formula, space group, system, measured, method, remark, result
TaOSe, "Cmmm, no. 65", -, -, DFT (PBE), without LO-TO splitting, highest zone-center phonon frequency 593 cm⁻¹
MgZn2O3, "P3m1, no. 156", -, "MgZn2O3 (alloy, P63mc): band gap 3.99 eV (film, optical transmission)", HSE06@PBE, -, theoretical band gap 3.10 eV
Hf5TaC4, P3m1, -, -, RPBE, -, density of states within about 0.2 eV of the Fermi level 0.501 states/eV per atom
rock-salt indium mononitride, "Fm-3m, no. 225", pressure: 3 GPa, "InN (hexagonal, P63mc) at ambient pressure: density 6.88 g/cm³ (298 K)", DFT (PBE), -, density 8.356 g/cm³; mean distance to the nearest neighbour 2.339 Å; shortest distance from In to another atom 2.339 Å
ZrWO2, "P-6, no. 174", -, -, DFT (PBE), -, lattice constant a 4.950 Å; lattice constant c 6.846 Å; density 10.53 g/cm³; mean distance to the nearest neighbour 2.163 Å
L10 NiZn, P4/mmm, +1% uniaxial strain along [110], -, DFT (PBE), -, mean transverse strain -0.377 %
ordered Ta0.5Nb0.5C, "P-6m2, no. 187", lattice fixed to that of TaNbN2, -, DFT (PBE), doubtful, density of states within about 0.2 eV of the Fermi level 0.243 states/eV per atom
lanthanum aluminium oxide, "R-3, no. 148", -, La2Al2O6 (R-3c): formation enthalpy -3588 kJ/mol (298 K), DFT (LDA), -, formation energy -3.47 eV per atom
ordered Zr0.5Ti0.5O2, "Pmn2_1, no. 31", -, "Zr0.5Ti0.5O2 (alloy, Pbcn): band gap 3.65 eV (diffuse reflectance at room temperature)", DFT (LDA), -, theoretical smallest direct gap 3.312 eV
HfZrW2P4, Pmm2, -0.75% biaxial strain in the (010) plane, -, SCAN, -, theoretical band gap 0.00 eV
ordered Ta0.5Nb0.5Co2, "P-6m2, no. 187", (0001) plane strained biaxially by +2.4%, -, DFT (PBEsol), -, lattice constant a 4.821 Å; lattice constant c 7.504 Å; density 11.21 g/cm³; mean distance to the nearest neighbour 2.471 Å; longest distance from Ta to its first shell of neighbours 2.936 Å; strain normal to the (0001) plane -1.741 %
Mg7PbSe6Te2, "Amm2, no. 38", -, -, PBE+D3(BJ), -, mean electron effective mass 0.57 electron masses
BiYO2Te, "I4mm, no. 107", "ε_[100] = +1.6%, uniaxial", -, GLLB-SC, -, theoretical smallest direct gap 2.360 eV
BeY3PS4, "P-43m, no. 215", lattice fixed to that of BeSc3PS4, -, DFT (PBE), -, mean distance to the nearest neighbour 2.278 Å; mean distance from the Y site to its 6 nearest neighbours 2.687 Å
NbWMo2, "Pm, no. 6", -, -, PET-OMAD-S (machine-learned potential), without LO-TO splitting, highest zone-center phonon frequency 258 cm⁻¹
BAlAsSb, Pmm2, -, -, PBE+D3(BJ), -, volume 20.5 Å³ per atom
ordered Mn3Al0.5Ga0.5C, "P4/mmm, no. 123", lattice fixed to that of Mn6InGaC2, -, DFT (PBE), -, density of states within about 0.2 eV of the Fermi level 0.735 states/eV per atom; spin polarisation near the Fermi level -39.11 %; largest spin moment on one atom 2.574 μB
ScHfCu2, P4/mmm, +0.5% uniaxial strain along [100], -, MACE-MPA-0 (machine-learned potential), without LO-TO splitting, highest zone-center phonon frequency 162 cm⁻¹
CaPdF6, R-3, "-3% biaxial strain in the (0001) plane, other dimensions held", -, DFT (PBEsol), -, mean distance to the nearest neighbour 1.952 Å; shortest distance from F to its first shell of neighbours 1.909 Å; longest distance from F to its first shell of neighbours 1.909 Å
TiTa2CN2, P-3m1, -, -, PET-OMat-S (machine-learned potential), -, lowest optical phonon at the zone centre (negative if imaginary) 86.03 cm⁻¹
As2SeTe2, -, freestanding sheet, -, BLYP, doubtful, theoretical smallest direct gap 1.023 eV
ordered InAs0.25Sb0.75, "P-4m2, no. 115", -, -, DFT (PBEsol), -, formation energy -0.09 eV per atom
beta-GaS, P63/mmc, -, "C11 122 GPa (Brillouin scattering by Polian et al.), C12 33.4 GPa (Brillouin scattering by Polian et al.), C13 15 GPa (β, single crystal, Brillouin scattering)", DFT (LDA), -, shear modulus (Hill average) 23.73 GPa; Young's modulus (Hill average) 59.16 GPa; elastic constant C11 125.7 GPa; elastic constant C12 33.01 GPa; elastic constant C13 12.19 GPa
PbZnTe2, "P-6m2, no. 187", pressure: 2 GPa, -, PBE+D3(BJ), -, volume 32.9 Å³ per atom
In2BiBr, "Imm2, no. 44", -, -, DFT (PBE), doubtful: it includes the strain energy of another functional's geometry, formation energy -0.31 eV per atom
V3CrO8, "C2/m, no. 12", -, -, DFT (PBE), -, formation energy -2.27 eV per atom
Al3B5As8, Cm, -1% biaxial strain in the (010) plane, -, DFT (LDA), -, "density of states within about 0.4 eV of the Fermi level 0.110 states/eV per atom; energy relative to the unstrained cell 2.087 meV/atom; mean in-plane stress, positive in tension -2.024 GPa"
InLiO, "P4/mmm, no. 123", -, -, PW91, -, density of states within about 0.2 eV of the Fermi level 0.163 states/eV per atom
niobium(IV) selenide, -, "freestanding sheet, uniaxially strained in-plane by +1.5%, normal to a shortest lattice vector, remaining dimensions unchanged", -, MACE-MPA-0 (machine-learned potential), -, "energy relative to the unstrained cell 1.777 meV/atom; uniaxial stress, positive in tension 1.077 N/m"
ordered Al1.5Ga0.5O3, "R-3, no. 148", (0001) plane strained biaxially by -1%, "Al1.5Ga0.5O3 (alloy, R-3c): band gap 7.88 eV (film, XPS energy-loss onset)", PBE+D3(BJ), -, theoretical smallest direct gap 5.084 eV
RuZrN2, P-6m2, -, -, DFT (PBE), -, volume 11.2 Å³ per atom
aluminium antimonate, "P6_3mc, no. 186", -, -, DFT (PBEsol), -, volume 23.7 Å³ per atom